Ta3NbC4 (Fmm2), on the lattice of NbW3C4 / PBEsol+DMFT / largest long-lived d-shell local moment in the paramagnetic state: 0.087 Bohr magnetons / maximum instantaneous local moment of a d shell: 1.657 Bohr magnetons / mass enhancement m*/m: 1.018
ordered Hf1.5Zr1.5Ru2Ir (P4/mmm) / HSE06 / volume per atom: 17.2 Å^3/atom
zirconium tin tantalum nitride (Zr3Sn3Ta2N2) (Fmmm) / PET-OMAD-S (machine-learned potential) (remark: without LO-TO splitting) / highest Γ-point phonon frequency: 633 cm^-1
TaVSi2As2 (P4mm) / PET-OMAD-S (machine-learned potential) / bulk modulus B: 156 GPa
indium rhodium cobalt carbide (InRhCo2C) (P4/mmm) / PBEsol+SOC / density of electronic states g(E) within roughly 0.2 eV on either side of the Fermi level: 0.507 states/eV per atom
ThCuNO (P4/nmm) / BEEF-vdW / median optical excitation energy: 4.345 eV
intermetallic V6CrOsRu4 (Immm) / HSE06 / calculated bandgap energy: 0.00 eV
ordered Mg0.5Cd0.5Te0.25Se0.75 (Cm) / r2SCAN (remark: doubtful) / hole effective mass (harmonic mean over directions): 0.662 m₀
gold zinc arsenide (AuZnAs) (P-42m) / AM05 (remark: doubtful) / density of electronic states g(E) within roughly 0.4 eV on either side of the Fermi level: 0.320 states/eV per atom
MnNiGa4 (P4/mmm), on the lattice of MnNiSi4 / WC / magnetic moment: 0.31 μ_B/atom
TaO2 (P-3m1) / HSE06+D3(BJ) / volume per atom: 12.1 Å^3/atom; vs experiment: TaO2 (I41/a): volume = 11.31 Å³/atom (diffraction)
intermetallic CrSn2 (P6222), biaxially strained by +0.75% in the (0001) plane / v2-sregTM / density of electronic states g(E) within roughly 0.2 eV on either side of the Fermi level: 0.624 states/eV per atom / spin polarization ratio near the Fermi energy: 0.09 % / maximum spin magnetic moment on a single atom: 2.939 Bohr magnetons
Zr2HgSn (P4/mmm) / PET-OMat-S (machine-learned potential) (remark: without LO-TO splitting) / highest Γ-point phonon frequency: 180 cm^-1
In2GaAs3 (C2/m), -2% biaxial strain in the (001) plane / TASK / density of electronic states g(E) within roughly 0.4 eV on either side of the Fermi level: 0.259 states/eV per atom
Mn2CoS2O4 (Cm) / rev-vdW-DF2 (remark: doubtful) / spin polarization ratio near the Fermi energy: 70.02 %
C18H24N2O4 (P-1), pressurized to 1 GPa / HSE06+D3 (remark: doubtful: two programs disagree under rVV10) / ΔV/V: -6.511 %
Ge3Si7 (Cm) / r²SCAN-L / calculated bandgap energy: 0.79 eV; vs experiment: Si0.7Ge0.3 (alloy, amorphous): optical gap = 1.55 eV (film, hydrogenated (a-Si1-xGex:H), glow discharge)
intermetallic MoPt7 (I4/mmm) / MACE-MPA-0 (machine-learned potential) / volume per atom: 15.6 Å^3/atom
Zn7S5SeTe (R3m) / PBEsol / calculated lowest direct bandgap: 0.172 eV
Al2Te3 (aluminum telluride) (I41md) / PET-OMAD-S (machine-learned potential) / C44: 7.86 GPa / Hill-averaged Poisson ratio: 0.286 / vL (polycrystal): 2.607 km s⁻¹ / polycrystalline transverse sound velocity: 1.426 km s⁻¹ / Debye temperature from elastic constants: 144.9 K
Ge5Si2 (R3m), pressurized to 1.5 GPa / GFN1-xTB (tight binding) (remark: doubtful: the gap is so narrow that the bands may be inverted) / me*: 0.27 m₀
Au2Cu3NiIn2 (Amm2) / PBEsol / volume per atom: 15.0 Å^3/atom
NbRuCoGa (F-43m), on the lattice of NbRuCoAl / LDA / density of electronic states g(E) within roughly 0.2 eV on either side of the Fermi level: 0.837 states/eV per atom / average electron speed at the Fermi level: 2.255 10⁵ m/s / spin polarization ratio near the Fermi energy: 28.35 % / maximum spin magnetic moment on a single atom: 0.561 Bohr magnetons
LaZn3Al (I4mm), at 4 GPa / r2SCAN / density of electronic states g(E) within roughly 0.2 eV on either side of the Fermi level: 0.389 states/eV per atom
ZnV2O6 (zinc metavanadate) (C2) / LDA (remark: doubtful: it includes the strain energy of another functional's geometry) / heat of formation: -2.40 eV per atom
intermetallic CrRu2Rh6 (C2/m), biaxially strained by -1.2% in the (001) plane / HSEsol / volume per atom: 12.7 Å^3/atom
MoO3-II (P21/m), -0.5% biaxial strain in the (001) plane / MS-B86bl / strong optical absorption onset E_onset at 10 μm⁻¹: 3.235 eV / 589 nm reflectivity: 21.44 % / refractive index n (λ = 589 nm): 2.725 / Im(ñ) at 589 nm: 0.000 / refractive index n (λ = 193 nm): 1.558 / Im(ñ) at 193 nm: 1.177; vs experiment: unstrained MoO3 (Pnma): refractive index = 2.3
InAsO4 (C2221) / SevenNet-l3i5+D3(BJ) (machine-learned potential) / volume per atom: 15.2 Å^3/atom
CdAl2O4 (P-42m) / RPA@r²SCAN (remark: doubtful: it includes the strain energy of another functional's geometry) / heat of formation: -2.63 eV per atom; vs experiment: CdAl2O4 (phase not stated): formation enthalpy = -1919 kJ/mol (298 K)
ordered Si0.2Ge0.8 (R-3m), pressurized to 4.5 GPa / r2SCAN / calculated bandgap energy: 0.54 eV; vs experiment: Si0.2Ge0.8 (alloy, Fd-3m) at ambient pressure: band gap = 0.86 eV (single crystal)
Na6H2ClF3 (Cm) / r²SCAN-L (remark: doubtful: it includes the strain energy of another functional's geometry) / heat of formation: -1.81 eV per atom
In3N2Sb (P31m), +1% uniaxial strain along [0001] / vdW-DF-C09 / density of electronic states g(E) within roughly 0.4 eV on either side of the Fermi level: 0.222 states/eV per atom